Computed values

| Compound | Symmetry | System | experiment | Method | Remark | Formation energy [eV per atom] |
|---|---|---|---|---|---|---|
| Sb4Se3STe2 | #6 | - | - | PBE+D3(BJ) | - | -0.20 |
| HfTiSi4 | #22 | - | - | r²SCAN | - | -0.48 |
| Ga5Al3N3Sb5 | P3m1 | - | - | DFT-LDA | - | 0.01 |
| Mg10CdPb | P-62m | - | - | GGA-PBEsol | - | -0.04 |
| Li3SbSe3 | R-3 | - | - | GGA-PBEsol | - | -0.85 |
| In2Al3P4As | #44 | - | - | GGA-PBE | doubtful: it includes the strain energy of another functional's geometry | -0.48 |
| ZrSeS2 | #6 | - | - | DFT-LDA | doubtful: it includes the strain energy of another functional's geometry | -1.29 |
| Cs2MnH3F3 | Fmm2 | - | - | revPBE | doubtful: it includes the strain energy of another functional's geometry | -1.34 |
| Na4Zn3HgAs4 | #121 | - | - | GGA-PBEsol | - | -0.34 |
| Ta2WPtSi4 | #6 | - | - | r²SCAN | doubtful: it includes the strain energy of another functional's geometry | -0.18 |
| CoNiAlAs | #26 | - | - | AM05 | doubtful: it includes the strain energy of another functional's geometry | -0.33 |
| ZrWN2 | #174 | - | - | PET-OMat-S (machine-learned potential) | - | -1.06 |
| ilmenite cobalt titanate | - | - | formation enthalpy = -1208 kJ/mol, or -2.503 eV/atom (298 K, Kubaschewski's thermochemical tables) | GGA-PBEsol | doubtful: it includes the strain energy of another functional's geometry | -2.15 |
| Si5GeP6 | - | nanosheet | - | PET-OMAD-S (machine-learned potential) | - | -0.10 |
| TiAlO3 | #161 | - | - | DFT-LDA | - | -3.21 |
| W2MoS3Se3 | #8 | - | - | SCAN | doubtful: it includes the strain energy of another functional's geometry | -0.72 |